compound & symmetry & theory & remark & result & experimental value \\
\hline
AlB2-type HoB2 & - & r²SCAN & - & a 3.278 Å; unit cell dimension c 3.828 Å & a = 3.273 Å (AlB2 type) \\
V5Ge3 & #140 & r2SCAN+D4 & - & a 9.555 Å; unit cell dimension c 4.808 Å & a = 9.55, c = 4.83 Å (W5Si3 type) \\
rhombohedral S & - & vdW-DF3-opt2 & - & a 10.572 Å; unit cell dimension c 4.137 Å & a = 10.818, c = 4.28 Å (diffraction) \\
Ni3B & #62 & r2SCANh & - & a 5.090 Å; unit-cell parameter b 6.559 Å; unit cell dimension c 4.336 Å & a = 5.227, b = 6.613, c = 4.39 Å (powder XRD, on the paper's own axes) \\
CsPbI2Br & Pnma & optB86b-vdW & - & a 9.025 Å; unit-cell parameter b 11.641 Å; unit cell dimension c 8.464 Å & - \\
USi3 & #221 & optB88-vdW & - & a 4.059 Å & a = 4.035 Å (Cu3Au type) \\
iridarsenite (IrAs2) & - & SCAN & - & a 6.051 Å; unit-cell parameter b 6.062 Å; unit cell dimension c 6.155 Å; ∠(a, c) 112.78 deg & a = 6.055, b = 6.072, c = 6.159 Å (powder, on the paper's own axes) \\
tephroite (Mn2SiO4) & - & HSE06+D3 & D3 may have made this false & a 10.464 Å; unit-cell parameter b 6.237 Å; unit cell dimension c 4.875 Å & a = 10.6, b = 6.258, c = 4.903 Å (diffraction, on the paper's own axes) \\
Ag2In2GeSe6 & #9 & BEEF-vdW & - & a 13.138 Å; unit-cell parameter b 7.770 Å; unit cell dimension c 13.064 Å; ∠(a, c) 109.24 deg & a = 12.692, b = 7.492, c = 12.644 Å (on the paper's own axes) \\
K2Mo2O7 & #2 & r2SCAN+rVV10 & - & a 6.908 Å; unit-cell parameter b 7.180 Å; unit cell dimension c 7.478 Å; angle between the b and c axes 82.66 deg; ∠(a, c) 67.59 deg; interaxial angle gamma 85.27 deg & - \\
Rh2TiSn & #139 & BEEF-vdW & - & a 4.168 Å; unit cell dimension c 7.383 Å & - \\
K3Nb2AsSe11 & #9 & revPBE & - & a 15.654 Å; unit-cell parameter b 14.005 Å; unit cell dimension c 10.415 Å; ∠(a, c) 97.96 deg & - \\
Fe2VSn & Fm-3m & rVV10 & - & a 6.039 Å & a = 5.959 Å (diffraction) \\
tetragonal SrC2 & I4/mmm & r2SCAN+D4 & - & a 4.088 Å; unit cell dimension c 6.792 Å & a = 4.12, c = 6.72 Å (CaC2 type) \\
rock-salt ScN & #225 & HSEsol & - & a 4.460 Å & a = 4.502 Å (rocksalt) \\
SrCu2O2 & #141 & B3LYP & - & a 5.618 Å; unit cell dimension c 9.802 Å & a = 5.469, c = 9.826 Å (powder) \\